First-principles data

MACE-MPA-0 (machine-learned potential) gives CaMg6Pr in P-6m2 a V/N of 26.7 Å^3/atom. PBEsol gives GaBP2 in R3m a G<sub>H</sub> of 77.61 GPa, a Young's modulus E in the Hill approximation of 189.0 GPa, a second-order elastic constant C<sub>11</sub> of 210.8 GPa, a second-order elastic constant C<sub>12</sub> of 53.53 GPa and a second-order elastic constant C<sub>13</sub> of 50.28 GPa. HSE06 predicts that Mg3LiCu2 in P4/mmm has a density of states within about 0.2 eV of the Fermi energy of 0.270 states/eV per atom. LDA predicts that orthorhombic MoAu<sub>2</sub> intermetallic in No. 71 (remark: doubtful: it includes the strain energy of another functional's geometry) has an E<sub>f</sub> of 0.30 eV per atom. LDA+U predicts that KLuTe4 in P4/nbm has a wavenumber of the lowest-lying optical phonon at the Brillouin zone centre (negative if imaginary) of 36.63 cm-1. PET-MAD-S 1.6 (machine-learned potential) gives rhombohedral barium copper antimonide BaCu<sub>4</sub>Sb<sub>2</sub> in No. 166 (remark: without LO-TO splitting) a highest-frequency Γ mode without LO–TO splitting of 182 cm-1. HSE06 predicts that RuCo2NiIrAl5 in Amm2 has an E<sub>f</sub> of -0.79 eV per atom. r2SCAN+D3(BJ) gives monoclinic C<sub>6</sub>H<sub>2</sub>Cl<sub>2</sub>O<sub>4</sub> in No. 14 (P = 3 GPa) a lattice parameter a of 7.349 Å, a b of 5.397 Å, a c-axis lattice parameter of 9.120 Å, a mass per unit volume of 2.309 g/cc, an average nearest-neighbor distance of 1.259 Å and a minimum first-shell distance around H of 0.997 Å. Experimentally, C6H2Cl2O4 (P21/c) has a = 7.534 Å (single crystal, 100 K, single-crystal X-ray diffraction, on the paper's own axes). r2SCAN predicts that rhombohedral As<sub>3</sub>H<sub>4</sub>MnNS<sub>6</sub> in No. 146 (+2.25% (0001) biaxial strain) has a V/N of 18.9 Å^3/atom. Measurements on unstrained As3H4MnNS6 (R3) find a volume of 17.63 Å³/atom (93 K, diffraction). HSEsol predicts that monoclinic As<sub>3</sub>Mg<sub>2</sub>Ni<sub>10</sub>P in No. 5 (+3% (010) biaxial strain) has a V/N of 12.8 Å^3/atom. HSE06 predicts that monoclinic thorium tin sulfide ThSnS<sub>3</sub> in No. 11 has a calculated band gap E<sub>g</sub> of 1.62 eV. rev-vdW-DF2 predicts that rhombohedral hafnium titanium sulfide Hf<sub>3</sub>TiS<sub>8</sub> in No. 166 has an E<sub>f</sub> of -1.64 eV per atom. r2SCAN predicts that tetragonal cadmium tin oxide CdSnO<sub>2</sub> in No. 122 has a mass per unit volume of 6.139 g/cc, an average nearest-neighbor distance of 2.249 Å, a lattice parameter a of 5.161 Å, a c-axis lattice parameter of 10.69 Å and an average Sn-site bond length (4 nearest neighbors) of 2.287 Å. r2SCAN gives monoclinic lanthanum aluminum hafnium oxide LaAlHfO<sub>5</sub> in No. 15 a hole conductivity effective mass (directional harmonic mean) of 2.587 m₀ and a median energy of optical transitions of 9.598 eV. MACE-MPA-0 (machine-learned potential) predicts that orthorhombic BiCa<sub>2</sub>O<sub>6</sub>P in No. 36 has a V/N of 14.7 Å^3/atom. MS-PBEl predicts that cubic VMnFeIn intermetallic in No. 216 (remark: doubtful) has an E<sub>f</sub> of -0.01 eV per atom. PET-OMat-S (machine-learned potential) gives tetragonal cesium rubidium calcium phosphide CsRbCa<sub>2</sub>P<sub>2</sub> in No. 99 a V/N of 34.5 Å^3/atom. r2SCAN gives monoclinic O<sub>8</sub>Si<sub>3</sub>Sn in No. 5 (+3% (001) biaxial strain) a CBM effective mass of 0.75 m₀. PBEsol+D3(BJ) gives triclinic AlAsSSe<sub>3</sub> in No. 1 a calculated band gap E<sub>g</sub> of 0.99 eV. r2SCAN gives orthorhombic GdCu<sub>2</sub> intermetallic in No. 74 (-1.5% (001) biaxial strain) a V/N of 17.7 Å^3/atom. HSE06+D3(BJ) predicts that C10H8N2Se2 in P21/c has a calculated direct band gap of 3.397 eV. r2SCAN predicts that In3AlSb2As2 in P3m1 has a G<sub>H</sub> of 26.19 GPa, a Young's modulus E in the Hill approximation of 67.31 GPa, a second-order elastic constant C<sub>11</sub> of 89.40 GPa, a second-order elastic constant C<sub>12</sub> of 38.13 GPa, a second-order elastic constant C<sub>13</sub> of 26.70 GPa and a second-order elastic constant C<sub>33</sub> of 108.8 GPa. SevenNet-0 (machine-learned potential) predicts that Zr3HfSb2As2 in P-6m2 has a V/N of 22.4 Å^3/atom. SOGGA11 gives trigonal Fe<sub>7</sub>Co<sub>2</sub> intermetallic in No. 164 a net spin moment of 2.35 μB/atom.